MgCoO2(100) slab (space group #31), 6.6 Å slab / DFT (PBE) (remark: not the ground state) / net magnetization: 0.75 μ_B/atom
L12 Fe3Ge(111) slab, 10.5 Å slab / DFT (r2SCAN) / net magnetization: 1.94 μ_B/atom
Ni (nickel) (space group #225), (001) surface, 5.3 Å slab / DFT-LDA / net magnetization: 0.71 μ_B/atom
spinel nickel germanate / DFT (PBEsol) (remark: doubtful) / net magnetization: 0.00 μ_B/atom
Ta2NbVTeSe7, sheet / DFT (PBE) / net magnetization: 0.17 μ_B/atom
ErRuNiSi2 (space group #119) / DFT (PBE) / net magnetization: 0.51 μ_B/atom
β-FeB (space group Pnma), (001) surface, 4.0 Å film / DFT (PBE) / net magnetization: 0.99 μ_B/atom
TaAl12, (001)-oriented film, t ≈ 8 Å, outermost Al atoms replaced with Ti / PW91 / net magnetization: 0.22 μ_B/atom
Mn2Fe3, (001)-oriented film, t_film ≈ 13 Å, surface ∥ parent {310}_cubic, outermost Mn → Co / DFT (PBEsol) / net magnetization: 1.83 μ_B/atom
L12 Ni3Pt / DFT (PBEsol) / net magnetization: 0.60 μ_B/atom; vs lab value: saturation moment per atom = 0.38 μB (Cu3Au type (L1_2), ordered, annealed, ordered; extrapolated to 0 K)
Al2MnCu (space group P4/mmm), (110) surface, 6.0 Å film / DFT (PBE) / net magnetization: 0.71 μ_B/atom
Fe3Ni2 (space group #12) / AM05 / net magnetization: 1.76 μ_B/atom; vs lab value: Fe0.6Ni0.4 (alloy, Fm-3m): saturation moment per atom = 1.673 μB (5 K, SQUID magnetometry)
Fe2Ni(0001) slab (space group #164), 9.7 Å slab / DFT (PBEsol) / net magnetization: 2.07 μ_B/atom
CoNiBr4 (space group #10), ultrathin sheet, 1L nanosheet / rev-vdW-DF2 / net magnetization: 0.83 μ_B/atom
K5NaMnCl8 (space group #71) / DFT (PBEsol) / net magnetization: 0.33 μ_B/atom
CoPt2Cu (space group #47) / DFT (r2SCAN) / net magnetization: 0.67 μ_B/atom
CdMnTe2(11-20) slab (space group #156), 9.0 Å slab / DFT (PBEsol) (remark: not the ground state) / net magnetization: 1.25 μ_B/atom
ThCr2Si2-type BaCo2As2(101) slab (space group #139), 7.6 Å slab / DFT (PBE) / net magnetization: 0.00 μ_B/atom
CrNi3 (space group I4/mmm) / DFT (r2SCAN) (remark: not the ground state) / net magnetization: 0.42 μ_B/atom
V2TaNbO8 (space group Pm) / AM05+U / net magnetization: 0.32 μ_B/atom
CoNiCu(100) slab (space group #12), 12.2 Å slab / DFT (PBE) / net magnetization: 0.72 μ_B/atom
Co3Cu (space group #221) / RPBE / net magnetization: 1.32 μ_B/atom
Co (cobalt), (0001)-oriented film, t ≈ 14 Å, outermost Co atoms replaced with Ir / WC / net magnetization: 1.22 μ_B/atom
Ba2RuNbO6 (space group #123) / DFT (PBEsol) / net magnetization: 0.10 μ_B/atom